Calculated properties

compound  symmetry  system  method  volume [Å3/atom]  measured
PbAgKF6  P312  -  r²SCAN  18.8  -
AlGaBaSe4  P4/nbm  biaxially strained by -1.5% in the (001) plane  HSE  28.7  -
RhLaAsO  P4/nmm  -  DFT-LDA  17.2  -
SrKCO3F  P-6m2  biaxially strained by -2% in the (0001) plane  r²SCAN  15.6  unstrained SrKCO3F (P-6m2): volume 16.07 Å³/atom (293 K, diffraction)
BiIn2LaTe4  P2/m  biaxially strained by +3.6% in the (001) plane  BEEF-vdW  39.0  -
Ba2HgAuAs2  P-6m2  -  r2SCAN+SOC  28.8  -
delafossite CuInO2  R-3m  -0.75% uniaxial strain along [11-20]  GGA-PBEsol  13.6  unstrained CuInO2 (R-3m): volume 13.60 Å³/atom (diffraction)
ordered TiTa0.5Nb1.5  P3m1  -  r2SCAN+D3(BJ)+SOC  17.4  -
Sc2CF2  R-3m  -  rVV10  13.3  -
In2AuZr  P4/mmm  -  GGA-PBEsol  20.1  -
W2Mo2Si7Ge  I4mm  -  GGA-PBEsol  13.5  -
wurtzite ZnTe  P63mc  biaxially strained by +2% in the (11-20) plane  HSE  29.8  unstrained ZnTe (P63mc): volume 27.59 Å³/atom (diffraction)